First-principles data

Within r²SCAN+D4, Li2O (space group Fm-3m) (+1.5% uniaxial strain along [001]) is found to have a static dielectric constant κ of 7.0. Experimentally, unstrained Li2O (Fm-3m) has a static permittivity of 8.1 (single crystal, 298 K).
Within PBEsol+SOC, zinc-blende magnesium telluride (strained +4.5% in shear between [001] and [110]) is found to have a theoretical E_g of 1.92 eV. In experiments on unstrained MgTe (F-43m), the band gap is 3.6 eV.
monoclinic Ba2Cu2HfSe4S (space group Cm) was studied in MACE-MPA-0 (machine-learned potential), where its ΔH_f equals -1.32 eV/atom.
orthorhombic Au3Ag4 (space group Immm) (uniaxially strained by +1.2% along [010]) was studied in PBEsol, where its min. optical phonon freq. at Γ (imag. as negative) equals 35.00 cm⁻¹.